## MoPd3 in R-3m
r2SCAN meta-GGA results
average volume per atom: 15.0 Å³ per atom

## MoB in I41/amd, +0.8% biaxial strain in the (100) plane
GGA-PBEsol results
average volume per atom: 10.3 Å³ per atom
measured: unstrained MoB (I41/amd): volume 10.23 Å³/atom (diffraction)

## Cd2HgZn3O6 in P3m1
GGA-PBEsol results
average volume per atom: 13.9 Å³ per atom

## HfNi4Al3 in P4/mmm
GGA-PBEsol results
average volume per atom: 12.8 Å³ per atom

## Ga4AlAs3Sb2 in R3m, (10-10) in-plane biaxial strain of -2.4%
HISS results
average volume per atom: 23.9 Å³ per atom

## ScZrBi in I4/mmm
HSE06 hybrid DFT results
average volume per atom: 24.1 Å³ per atom

## Sc2InN3 in I4/mmm, at 20 GPa
r2SCAN meta-GGA results
average volume per atom: 11.0 Å³ per atom

## EuAgSeF in P4/nmm, uniaxially strained by +2% along [110]
HSE06 hybrid DFT results
average volume per atom: 20.4 Å³ per atom
measured: unstrained EuAgSeF (P4/nmm): volume 19.89 Å³/atom (293 K, diffraction)

## Ge3C in P-3m1
GGA-PBEsol results
average volume per atom: 17.4 Å³ per atom

## AgNb3O8 in C2/c
r2SCAN+D3(BJ) results
average volume per atom: 12.4 Å³ per atom
measured: AgNb3O8 (Ibam): volume 11.16 Å³/atom (diffraction)

## wurtz-stannite Cu2CdSiS4
GGA-PBEsol results
average volume per atom: 18.7 Å³ per atom
measured: volume 19.24 Å³/atom (diffraction)

## TiMo2GaC2 in P6_3/mmc
r2SCAN+SOC results
average volume per atom: 12.0 Å³ per atom

## Mg2C (dimagnesium carbide) in Fm-3m
MACE-MPA-0 (machine-learned potential) results
average volume per atom: 13.5 Å³ per atom

## Zn2SnGeP4 in I-4
MACE-MPA-0 (machine-learned potential) results
average volume per atom: 22.1 Å³ per atom

## ordered W0.5Mo2.5Al in P-4m2
r2SCAN meta-GGA results
average volume per atom: 15.2 Å³ per atom

## SrZrAu2 in P4/mmm
AM05 results
average volume per atom: 22.9 Å³ per atom

## SiGe in R3, at 5 GPa
BLYP results
average volume per atom: 20.1 Å³ per atom

## Zr4Al in I4/m
r2SCAN+D3(BJ) results
average volume per atom: 21.3 Å³ per atom

## CsRbSF6 in P3m1
r2SCAN meta-GGA results
average volume per atom: 17.2 Å³ per atom

## Hf2C in P42/mnm
PET-OMat-S (machine-learned potential) results
average volume per atom: 16.4 Å³ per atom

## Mn3HgTe4 in P1
PET-OMat-S (machine-learned potential) results
average volume per atom: 33.2 Å³ per atom

## Ga3AlBP5 in Imm2
GGA-PBEsol results
average volume per atom: 18.3 Å³ per atom

## Ti2ZnPb in P4/mmm
r2SCAN meta-GGA results
average volume per atom: 17.7 Å³ per atom

## Al4S4TeSe in Cm
DFT-LDA results
average volume per atom: 21.3 Å³ per atom